r2SCAN run on Sn4Cu3RhLa2 [P-4m2] finished: ΔH_f = -0.6 eV/atom
r2SCAN run on Ga2In6PtO8 [Fm-3m] finished: compression modulus = 144 GPa
r2SCAN run on MgSi2B12 [Pnma] finished: V/N = 9 A^3/atom; vs experiment: volume = 9.35 Å³/atom (diffraction)
HSE06 run on PuCdKBr6 [P-31c] finished: theoretical E_g = 3.5 eV
r2SCAN+rVV10 run on NbS2Br2 [P-1] finished: closest S–S contact distance = 2.01 angstrom, Nb–S nearest-neighbor distance = 2.48 angstrom, Nb–Br nearest-neighbor distance = 2.73 angstrom
r2SCAN run on MnCu4Ga [Cmmm] finished: interband contribution to ε_2 at 3 eV = 13, interband contribution to ε_2 at 5 eV = 8.3
r2SCAN run on Ag6YSi2 [P4/mmm] finished: product of resistivity and electron mean free path along the least favourable axis = 15.9 ×10⁻¹⁶ Ω m²
r2SCAN shifted to the HSE06 gap run on Pb2SrRb3F9 [P-3m1] finished: static index of refraction (electronic only) = 1.55, ε_inf = 2.42, refractive index at 589 nm = 1.58, static electronic birefringence = 0.003, birefringence (λ = 589 nm) = 0.005, Abbe number = 35
r2SCAN run on Sc6PtSe5 [C2/m] finished: colour parameter L* = 64, a* value = -1, b* (CIELAB color) = 11, C* (CIELAB color) = 11
r2SCAN+rVV10 run on Bi2TlCl7 [P-1] finished: Pugh ratio (K/G) = 2.35, speed of longitudinal sound waves = 2.51 km/s, transverse elastic wave velocity v_t = 1.31 km/s, Debye sound velocity v_D = 1.46 km/s, Debye temperature θ_D = 143 K, κ_L,min = 0.31 W/m·K
r2SCAN run on Al2Cu2PdCoTi2 [P-4m2] finished: n(Ti 3d) per atom summed over filled states = 3.0, occupied Ti 3d band center relative to the Fermi level = -2.13 eV, n(Co 3d) per atom summed over filled states = 7.8, occupied Co 3d band center relative to the Fermi level = -2.42 eV, n(Pd 4d) per atom summed over filled states = 9.3, occupied Pd 4d band center relative to the Fermi level = -4.11 eV
r2SCAN run on SnZn2Zr [P4/mmm] finished: ħω_p = 5.56 eV, rms electron group velocity at E_F = 9.20 ×10⁵ m/s, product of resistivity and mean free path = 15.5 ×10⁻¹⁶ Ω m², smallest principal plasma frequency = 5.51 eV, maximum plasma frequency = 5.58 eV, ρ_0λ along the best axis = 15.3 ×10⁻¹⁶ Ω m²
r2SCAN run on Pt2ScY [P21/m] finished: DOS at E_F with SOC = 0.51 per eV per atom, SOC-corrected cohesive energy = 5.86 eV/atom
r2SCAN run on CuPd2Fe [I4/mmm] finished: d(log moment)/d(log volume) = 0.20, bulk modulus (K) = 179 GPa
r2SCAN run on Sn2RhSr [Cmcm], Mössbauer hyperfine parameters of 119Sn finished: Sn isomer shift δ (vs. CaSnO3 or SnO2) = 1.93 mm/s, electric quadrupole splitting at the tin nucleus = -1.08 mm/s, principal EFG component V_zz at the Sn site = 12.8 ×10²¹ V/m², asymmetry parameter of the electric field gradient at Sn = 0.34
HSE06 run on Sr4GeS5 [I4] finished: theoretical E_g = 3.2 eV